DFT results

rock-salt sodium iodide by DFT (r2SCAN) -> volume 33.7 Å³ per atom; vs measured: volume 33.90 Å³/atom (diffraction)
SrAcCu2Sb2 (P-3m1) by DFT (r2SCAN) -> volume 26.5 Å³ per atom
SrSn3Se4 (R3m) by r2SCAN+rVV10 -> volume 28.4 Å³ per atom
hexagonal gallium telluride (P6₃/mmc) by r2SCAN+rVV10 -> volume 30.4 Å³ per atom; vs measured: GaTe (C2/m): volume 29.94 Å³/atom (diffraction)
Ho2MgTiO6 (P21/m) by DFT-PBEsol -> volume 11.1 Å³ per atom
beta-potassium carbonate by hybrid DFT (HSE06) -> volume 16.1 Å³ per atom; vs measured: K2CO3 (P21/c): volume 15.71 Å³/atom (diffraction)
monoclinic Cl₂SeTl₄ (Cc) by r2SCAN+rVV10 -> volume 30.1 Å³ per atom
orthorhombic Ti₅NbCuGe (titanium niobium copper germanide) (Pmm2) by DFT (r2SCAN) -> volume 15.8 Å³ per atom
rhombohedral Sr-Sn compound SrSn₂ (R3̄m) by DFT (r2SCAN) -> volume 34.6 Å³ per atom
monoclinic ordered GeTe₀.₅Se₀.₅ (Cm) by DFT (r2SCAN) -> volume 25.9 Å³ per atom
infinite-layer SrFeO2 (P4/mmm) by DFT (r2SCAN) -> volume 13.7 Å³ per atom; vs measured: volume 13.84 Å³/atom (diffraction)
monoclinic AsCuTe₂ (Cm) by hybrid DFT (HSE06) -> volume 27.4 Å³ per atom
monoclinic I₂SSn₂ (C2/m) by r2SCAN+rVV10 -> volume 38.5 Å³ per atom; vs measured: I2SSn2 (Pnma): volume 32.63 Å³/atom (diffraction)
scheelite calcium tungstate by r2SCAN+rVV10 -> volume 12.8 Å³ per atom; vs measured: volume 13.02 Å³/atom (298 K, diffraction)
trigonal Na-Ag-Sn compound Na₂Ag₂Sn (P3̄m1) by DFT (r2SCAN) -> volume 24.7 Å³ per atom
YbNiGeF (P4/nmm) by DFT (r2SCAN) -> volume 15.4 Å³ per atom